First-principles data

[PBEsol] PdTe [Fm-3m], +0.5% biaxial strain in the (001) plane: calculated band gap = 0.00 eV [measured: unstrained PdTe (P63/mmc): band gap 0 eV (a metal, no gap)]
[r2SCAN] Hf3RuC2N2 [R-3m], on the lattice of Hf3TaC2N2: calculated band gap = 0.00 eV
[GW (G0W0@r2SCAN)] Ge6Se5Te [C2/m], +3% uniaxial strain along [100] (remark: doubtful: the gap is so narrow that the bands may be crossed or inverted): calculated band gap = 0.05 eV
[PBEsol] wurtzite InN [P63mc], applied [11-20]–[1-100] shear of +4.5%: calculated band gap = 0.00 eV [measured: unstrained InN (P63mc): band gap 0.7 eV (300 K, direct)]
[evGW0@r2SCAN] Ga2TeSe [Ima2], +3% biaxial strain in the (001) plane: calculated band gap = 0.83 eV [measured: GaTe0.5Se0.5 (alloy, monoclinic, C2/m): band gap 1.8 eV (nanostructure, photoluminescence)]
[PBEsol] NaBa2O6At [Fm-3m], -1.2% uniaxial strain along [001]: calculated band gap = 1.05 eV
[N12] AgHgAl2O4 [P-6m2], cell parameters taken from AgAuAl2O4: calculated band gap = 0.00 eV
[HSE06] La4Pt2Pd2As3P [C2]: calculated band gap = 0.00 eV